DFT results

compound & space group & system & functional & result & experiment \\
\hline
Ti$_3$NiS$_6$ (titanium nickel sulfide) & R$\bar{3}$, No. 148 & +1.6% isotropic strain within the (0001) plane & rSCAN & electronic density of states near the Fermi level (within about 0.2 eV) 0.352 states/eV per atom & - \\
Au-Cu compound Au$_5$Cu$_3$ & I4mm, No. 107 & external pressure of 4 GPa & DFT-r2SCAN & relative volume change -2.404 % & - \\
TcAg$_2$FCl$_5$ & I4mm, No. 107 & lattice parameters set to K$_2$TcFCl$_5$ values & DFT-r2SCAN & avg. NN distance r$_{NN}$ 2.305 Å; average distance from the Ag site to its 12 nearest neighbors 3.461 Å & - \\
Mg$_3$BeS$_2$Se$_2$ & R3m, No. 160 & - & PET-MAD-S 1.6+D3(BJ) (machine-learned potential) & bulk modulus 59 GPa & - \\
Mg-Hf-Zn-Cd compound MgHfZnCd & Amm2, No. 38 & - & DFT-PBEsol & average volume per atom 18.7 Å³/atom & - \\
rhombohedral lanthanum ferrite & - & uniaxially strained by +1% along [11$\bar{2}$0] & DFT (LDA) & maximum spin magnetic moment on a single atom 3.515 Bohr magnetons & unstrained LaFeO3 (Pnma): ordered moment 4.65 μB (for Fe, 43 K, neutron powder diffraction) \\
ordered Mg$_{0.5}$Cd$_{0.5}$Se & P3m1, No. 156 & - & GW (G0W0 from PBE) & calculated band gap 2.42 eV & - \\
cesium oxide & Pnma, No. 62 & - & DFT-PBEsol & energy difference ΔE with respect to the R$\bar{3}$m phase 67.99 meV per atom & - \\